DFT results

monoclinic LiAlHO (space group Cm, no. 8)
functional: r2SCAN+rVV10
volume: 9.1 Å³ per atom

triclinic CrGe2P6 (space group P-1, no. 2), no spin
functional: r2SCAN+rVV10
volume: 16.4 Å³ per atom

PtWCl6 (space group P2/m)
functional: r2SCAN+rVV10
volume: 23.2 Å³ per atom

tetragonal MnO (space group P4/nmm, no. 129)
functional: r2SCAN+U+rVV10
volume: 11.8 Å³ per atom
observed: MnO (Fm-3m): volume 11.02 Å³/atom (diffraction)

monoclinic Sr2La2O5 (space group P21/m, no. 11)
functional: r2SCAN
volume: 16.9 Å³ per atom

hexagonal CaZr2S3 (space group P63/mmc, no. 194)
functional: r2SCAN
volume: 19.0 Å³ per atom

orthorhombic La2CoNi9 (space group Immm, no. 71)
functional: r2SCAN
volume: 14.1 Å³ per atom

orthorhombic Cr2(OH)3Cl3 (space group Fdd2, no. 43)
functional: r2SCAN+U
volume: 14.0 Å³ per atom